First-principles data

Formula & Space group & Functional & Result & experiment \\
\hline
Si-wadeite (K2Si4O9) & - & DFT (LDA) & a 6.517 Å; c-axis lattice parameter 9.486 Å & a = 6.612, c = 9.51 Å (high-pressure phase K2SiSi3O9) \\
Na3AlF6 & P21/c & MS2 & a 5.368 Å; b 5.587 Å; c-axis lattice parameter 9.393 Å; β 124.63 degrees & a = 5.392, b = 5.601, c = 7.756 Å (monoclinic alpha phase, powder, 5 K, P21/n setting, neutron diffraction, on the paper's own axes) \\